Calculated properties

* Ge₉C (space group No. 160): SevenNet-l3i5 (machine-learned potential) (remark: without LO-TO splitting) highest zone-center phonon 543 cm-1
* CoNiCuSn2 (space group P3m1): HSE06 (remark: without LO-TO splitting) highest zone-center phonon 265 cm-1
* GaRh₃CaGe (space group No. 187): HSE06 (remark: without LO-TO splitting) highest zone-center phonon 290 cm-1
* L21 InPd₂Mn, at p = 10 GPa: PBEsol (remark: without LO-TO splitting) highest zone-center phonon 215 cm-1
* Al₂Ga₂BN₅ (space group No. 160): PBEsol (remark: without LO-TO splitting) highest zone-center phonon 1099 cm-1
* Bi₃Y₃La₃Te₂Se (space group No. 8): PET-MAD-S 1.6 (machine-learned potential) (remark: without LO-TO splitting) highest zone-center phonon 146 cm-1
* Ir₃Si (space group No. 123): HSE06 (remark: without LO-TO splitting) highest zone-center phonon 414 cm-1
* Sn₂Cu (space group No. 58): r2SCAN (remark: without LO-TO splitting) highest zone-center phonon 211 cm-1
* Al₂In₄PSb₅ (space group No. 156), fixed Ga₄Al₂PSb₅ cell: r2SCAN (remark: without LO-TO splitting) highest zone-center phonon 370 cm-1
* Ag₃Na₃Sb₂ (space group No. 166), +2% uniaxial deformation along [0001], cell otherwise fixed: r2SCAN (remark: without LO-TO splitting) highest zone-center phonon 215 cm-1
* ZnAgYLa (space group No. 99): PET-MAD-S 1.6 (machine-learned potential) (remark: without LO-TO splitting) highest zone-center phonon 137 cm-1
* LuWO4 (space group P2/c): PET-OMAD-S (machine-learned potential) (remark: without LO-TO splitting) highest zone-center phonon 757 cm-1
* In₄Ag₄Sr₃Ba (space group No. 6): r2SCAN (remark: without LO-TO splitting) highest zone-center phonon 136 cm-1
* Bi₄Zr₄ZnMg₃ (space group No. 107): PET-OMat-S (machine-learned potential) (remark: without LO-TO splitting) highest zone-center phonon 231 cm-1
* CdSr₂P₂ (space group No. 156): r2SCAN (remark: without LO-TO splitting) highest zone-center phonon 236 cm-1
* Co2AuCu (space group P4/mmm): EAM (force field) (remark: doubtful: it relaxed to a cell whose proportions differ from the given one's by over 8%; without LO-TO splitting) highest zone-center phonon 244 cm-1
* SnCd₂Cs₂Te₄ (space group No. 12), -3% strain applied along the [100] axis: PBEsol (remark: without LO-TO splitting) highest zone-center phonon 160 cm-1
* NiRh₂YB (space group No. 123), +1% strain applied along the [100] axis: PBEsol (remark: without LO-TO splitting) highest zone-center phonon 555 cm-1
* Ru₃MoGe₂ (space group No. 123): LDA (remark: without LO-TO splitting) highest zone-center phonon 271 cm-1
* In₃Rh₂ (space group No. 164), at p = 8 GPa: PET-OMat-S (machine-learned potential) (remark: without LO-TO splitting) highest zone-center phonon 216 cm-1
* Hg₄Se₃Te (space group No. 160): LDA (remark: without LO-TO splitting) highest zone-center phonon 181 cm-1
* Li₅LuF₈ (space group No. 119): r2SCAN (remark: without LO-TO splitting) highest zone-center phonon 566 cm-1
* La₃ZnO (space group No. 221), fixed MgLa₃O cell: HSE12s (remark: without LO-TO splitting) highest zone-center phonon 323 cm-1
* GaHf₂P (space group No. 194): HSE06 (remark: without LO-TO splitting) highest zone-center phonon 403 cm-1
* zinc selenide, +0.75% strain applied along the [110] axis: r2SCAN (remark: without LO-TO splitting) highest zone-center phonon 204 cm-1 [lab value: unstrained ZnSe (zincblende, F-43m): highest zone-centre phonon = 207 cm⁻¹ (Raman scattering)]
* PbSnZn₂Sb₄ (space group No. 82), at p = 3 GPa: PBEsol (remark: without LO-TO splitting) highest zone-center phonon 224 cm-1
* InAg₂Y₃ (space group No. 123): PET-OMAD-S (machine-learned potential) (remark: without LO-TO splitting) highest zone-center phonon 151 cm-1
* hafnium germanate (space group No. 141): LDA (remark: without LO-TO splitting) highest zone-center phonon 936 cm-1
* CaSrO₂ (space group No. 166): r2SCAN (remark: without LO-TO splitting) highest zone-center phonon 457 cm-1
* Ru₂HfB₂ (space group No. 139): optB88-vdW (remark: without LO-TO splitting) highest zone-center phonon 540 cm-1
* TiSi3C4 (space group P3m1): r2SCAN (remark: without LO-TO splitting) highest zone-center phonon 874 cm-1
* AlAcK₂Se₄ (space group No. 10): MACE-MPA-0 (machine-learned potential) (remark: without LO-TO splitting) highest zone-center phonon 212 cm-1